Calculated properties

Janus MoSSe, cell parameters taken from GeSSe; LDA; Fermi velocity averaged over the Fermi surface: 2.205 10⁵ m/s
Mo₃O₈W in P6̄m2, under uniaxial strain of +1% in the [11̄00] direction; rev-vdW-DF2; hole effective mass (harmonic mean over directions): 0.553 m₀; elastic strain energy: 1.423 meV/atom; axial stress under uniaxial loading (tensile positive): 4.143 GPa
orthorhombic iron ditelluride; rev-vdW-DF2; N(E_F): 0.051 states/eV per atom
I₄NbS₂Se₂Ta, two-dimensional structure, uniaxially strained in-plane by +3%, normal to a shortest lattice vector, remaining dimensions unchanged; HSE06@PBE; calculated E_g: 2.18 eV
Al2SeS in Pmn21; SevenNet-0 (machine-learned potential); lowest zone-centre optic mode frequency (negative when imaginary): 48.42 1/cm
silver niobate in Pm3̄m; AM05; calculated E_g: 1.40 eV [observed: AgNbO3 (Pbcm): band gap = 2.8 eV (polycrystal, UV-vis absorption)]
BiS₃Sb, two-dimensional structure; r2SCAN (remark: doubtful); conduction band minimum below the vacuum level: 5.30 eV
MoTa in Cmmm, (001) biaxial strain, ε = +1.6%; PBE; average volume per atom: 17.2 A^3/atom
AsGa₄P₂Sb in Cm, (001) biaxial strain, ε = -2.4%; PBEsol; longest P bond length in the first coordination shell: 2.399 angstrom; ε_⊥ (normal to the (001) plane): 1.776 %
C₅HfTa₂W₂ in Imm2, under uniaxial strain of +2.4% in the [010] direction; PBEsol; DOS within ~0.2 eV of E_F: 0.405 states/eV per atom; elastic strain energy: 11.57 meV/atom; axial stress under uniaxial loading (tensile positive): 13.96 GPa
B1 cesium fluoride, (001) biaxial strain, ε = +3%; GW (G0W0@PBE); calculated minimum direct energy gap: 8.422 eV
FeTaS4 in P-6m2, +1.5% biaxial strain in the (0001) plane; WC; magnetic moment per atom: 0.25 μB/atom
W2Se3S in Cm, +3% biaxial strain in the (100) plane; PBE+D3(BJ); cell parameter a: 12.57 angstrom; b-axis length: 3.350 angstrom; lattice constant c: 5.799 angstrom; crystallographic density D_x: 8.756 g/cm3; average nearest-neighbor distance ⟨d_NN⟩: 2.489 angstrom; minimum first-shell coordination distance d_min of Se: 2.549 angstrom
In2GaYN4 in Pm; optB88-vdW; calculated E_g: 0.61 eV
CuH₁₂N₂O₆Sn in P1̄, (100) biaxial strain, ε = -1.5%; r2SCAN+D3(BJ); hole effective mass (harmonic mean over directions): 2.467 m₀; maximum spin magnetic moment on a single atom: 0.647 Bohr magnetons; elastic strain energy: 1.560 meV/atom; mean in-plane stress σ_∥ (positive = tensile): -1.700 GPa
Al4SbPAs2 in Pm, -3% biaxial strain in the (001) plane; r2SCAN; lowest zone-centre optic mode frequency (negative when imaginary): 56.54 1/cm